formula  symmetry  system  functional  remark  result  experiment
EuAg4Au  Cmmm  -  GGA-PBEsol  doubtful  density of states within about 0.4 eV of the Fermi level 1.042 states/eV per atom; spin polarisation near the Fermi level 59.71 %  -
(11-20)-oriented TiWC surface  P3m1, No. 156  film thickness 7.5 Å  GGA-PBEsol  -  work function 3.71 eV  -
(10-10)-oriented Sc2InN3 surface  P-3m1, No. 164  film thickness 8.4 Å  r²SCAN  -  ionization energy 3.74 eV  -
Ni3Al4  P-1, No. 2  neutral vacancy on the Al sublattice (site 1 of 2), aluminum-rich, 35 atoms/cell  r²SCAN  doubtful: it includes the strain energy of another functional's geometry  formation energy 2.58 eV  -
(100)-oriented ordered Si0.5Sn0.5 surface  Pmma, No. 51  slab thickness 12.4 Å, H-passivated  HSE  -  ionization energy 4.78 eV  -
orthorhombic tridymite (SiO2)  C2221  (110) surface, 4.4 Å film  PBEsol+D3  -  calculated smallest direct gap 5.787 eV  bulk SiO2 (P42/mnm): optical gap 8.75 eV (single crystal, 290 K, optical absorption threshold)
LaRhSi3  I4mm, No. 107  neutral Rh-on-Si antisite defect (5-fold site), simulation box of 25 atoms  GGA-PBEsol  -  density of states within about 0.4 eV of the Fermi level 0.346 states/eV per atom  -
(110)-oriented carbon surface  Fd-3m, No. 227  slab thickness 6.3 Å, H-passivated  GGA-PBEsol  -  calculated smallest direct gap 2.293 eV  bulk C (Fd-3m): smallest direct gap 7.3 eV (ultraviolet reflectance with Kramers-Kronig analysis)
AuAg3  P63/mmc  Pd substituting for Au, 1 in 6  revTPSS  doubtful: it includes the strain energy of another functional's geometry  substitution energy 0.04 eV  -
(110)-oriented cubic boron nitride surface  -  film thickness 3.8 Å  GGA-PBE  -  electron affinity 5.73 eV  BN (cubic, F-43m): electron affinity -0.3 eV
Cr3CuN  Pm-3m  -  GGA-PBE  doubtful: the average over energy may be far from the value at the Fermi level itself, and can even change the other way  density of states within about 0.4 eV of the Fermi level 1.239 states/eV per atom  -
Al4P2AsSb  Pm  Ge substituting for As, 1 in 4  SevenNet-0 (machine-learned potential)  -  substitution energy 0.99 eV  -
A15 trimolybdenum silicide  -  -  r²SCAN  -  density of states within about 0.4 eV of the Fermi level 0.446 states/eV per atom  -
Ni2GaBi  Pmn2_1, No. 31  -  MACE-MPA-0 (machine-learned potential)  -  shear modulus (Hill average) 26.92 GPa; Young's modulus (Hill average) 73.20 GPa  -
As4P3Br3  Cm, No. 8  2D form, 1L nanosheet  PBEsol+D3  doubtful  electron affinity 4.28 eV  -
ordered In0.75Ga0.25Se0.5S0.5  P3m1, No. 156  neutral vacancy on the Se sublattice (site 2 of 2), simulation box of 32 atoms  PBE+D3(BJ)  -  mean outward shift of the defect site's first shell of neighbours -0.261 Å; largest shift of a host atom 0.272 Å  -
Pt2AuGa3  C2, No. 5  -  PET-OMat-S (machine-learned potential)  doubtful: it relaxed to a cell whose proportions differ from the given one's by over 8%  highest zone-centre vibration of the computed cell 194.0 cm⁻¹  -
rutile HfO2  P42/mnm  (110) surface, 6.9 Å film  r²SCAN  -  surface energy 0.99 J/m²  -
Zr4MoC5  R-3m, No. 166  neutral Mo-on-Zr antisite defect (site 1 of 2), 30-atom host supercell, chemical potentials taken from the elemental phases  GGA-PBE  -  formation energy 2.14 eV  -
(001)-oriented C11b niobium disilicide surface  -  film thickness 4.1 Å  GGA-PBE  doubtful: it includes the strain energy of another functional's geometry  surface energy 1.89 J/m²  -
Ge2BiSb3Te8  Cm, No. 8  -  GGA-PBEsol  -  lattice constant a 13.39 Å; lattice constant b 6.021 Å; lattice constant c 12.21 Å; density 6.471 g/cm³; mean distance to the nearest neighbour 2.828 Å; β of the conventional cell 114.8 °  -
ordered Cd0.25Zn0.75S0.5Se0.5  Cmm2, No. 35  neutral vacancy on the Zn sublattice (site 2 of 2), 32-atom host supercell, chemical potentials taken from the elemental phases  RPBE  doubtful: it includes the strain energy of another functional's geometry  formation energy 2.87 eV  -
TaWCo6  P-6m2, No. 187  at a (0001) biaxial strain of +0.75%  LDA  -  density of states within about 0.4 eV of the Fermi level 0.913 states/eV per atom  -
Li3AgCl3Br  I4mm, No. 107  -  HSE06@PBE  -  calculated band gap 3.80 eV  -
MoSeTe  P-6m2  -  HSE06@PBE  -  calculated widest gap near the Fermi level 0.955 eV; calculated gap between filled and empty levels 0.955 eV  -
ordered Ge0.5Sn0.5O2  P2_1/c, No. 14  -  MACE-MPA-0 (machine-learned potential)  -  bulk modulus 185 GPa  -
ordered Hf0.5Zr0.5O2  P-4m2, No. 115  neutral Zr self-interstitial, 24-atom host supercell, chemical potentials taken from the elemental phases  MACE-MPA-0 (machine-learned potential)  -  formation energy 4.86 eV  -
Ga13C2  R-3m, No. 166  neutral vacancy on the C sublattice, simulation box of 30 atoms  GGA-PBEsol  -  mean outward shift of the defect site's first shell of neighbours -0.259 Å; largest shift of a host atom 0.269 Å  -
ordered Si0.5Ge0.5  C2/m, No. 12  Sb substituting for Ge (site 3 of 3), 8.33% Sb-doped  r²SCAN  -  lattice constant a 17.19 Å; lattice constant b 3.945 Å; lattice constant c 7.887 Å; mean distance from the doped site to its 4 nearest neighbours 2.596 Å; change in volume per atom 1.889 %  -
Hf2GeSiO8  I-4  neutral O interstitial, 24-atom cell  GGA-PBE  -  calculated widest gap near the Fermi level 4.416 eV; calculated gap between filled and empty levels 4.416 eV  -
(100)-oriented VMoCo2Si2 surface  Pmn2_1, No. 31  film thickness 7.1 Å  GGA-PBEsol  -  density of states within about 0.2 eV of the Fermi level 1.054 states/eV per atom  -
ordered Sn0.5Ge0.5S2  I4_1/a, No. 88  2D form, N = 2 layers  HSE06@PBE  -  ionization energy 6.53 eV  -